| Crystal | Space group | Case | expt. | Method | Remark | Result |
|---|---|---|---|---|---|---|
| CsCaCo4P4 | No. 123 | - | - | PBEsol | - | bulk modulus 73 GPa |
| Ti3NbAl2 | P-3m1 | interstitial O | - | r²SCAN | - | binding energy of one added O atom 4.33 eV; volume that one added O atom takes up 6.0 Å³ |
| HfVGe | No. 129 | - | - | r2SCAN+rVV10 | - | energy of formation -0.72 eV per atom |
| Mn2Co3Si | No. 164 | - | - | r²SCAN | - | root-mean-square Fermi velocity 5.01 10⁵ m/s; plasma frequency along a 3.36 eV; plasma frequency along b 3.36 eV; plasma frequency along c 3.97 eV |
| ZrCuGe2 | No. 129 | - | - | r²SCAN | - | energy of formation -0.51 eV per atom |
| Dy3GaSe2 | No. 71 | - | - | HSE06 | 4f levels left out | calculated band gap 0.00 eV |
| La2IrGe | P21/m | (20-1) surface | - | r²SCAN | - | work function 2.75 eV |
| Mn3As | No. 63 | - | - | r²SCAN | - | density 6.70 g/cm³; energy above competing phases -3 meV/atom; cohesive energy 3.41 eV/atom; states at Fermi level 0.35 per eV per atom |
| CdAu4Ge2S7 | No. 9 | - | - | HSE06 | - | volume 24.0 Å³ per atom |
| ordered Ba0.5Sr0.5ZrO3 | No. 123 | - | - | G0W0 with the Bethe-Salpeter equation (from r2SCAN) | - | energy of the lowest direct exciton by G0W0 and the Bethe-Salpeter equation 5.37 eV; calculated binding energy of the exciton that the optical gap counts 0.35 eV |
| Sr2TiO4 (strontium orthotitanate) | No. 55 | - | - | HSE06 | - | net moment 0.00 μB per atom |
| Ba3Mn2O8 (barium manganate(V)) | No. 166 | - | volume = 15.53 Å³/atom (295 K, diffraction) | HSE06 | - | volume 15.6 Å³ per atom |